Compound & Space group & System & experiment & Method & Remark & Mean atomic volume [A^3/atom] \\
\hline
tetragonal WZr8 & No. 139 & - & - & HSE & - & 22.3 \\
Mo3Co2Cu3 & R32 & - & - & MS1 & doubtful: a missing or small moment may come from starting with too little spin, or none & 12.9 \\
monoclinic V5MgO12 & No. 5 & - & - & HSE & - & 13.6 \\
perovskite TiCdO3 & No. 62 & ε_[001] = +1.6%, uniaxial & unstrained TiCdO3 (Pna21): volume = 11.03 Å³/atom (diffraction) & r²SCAN & - & 11.1 \\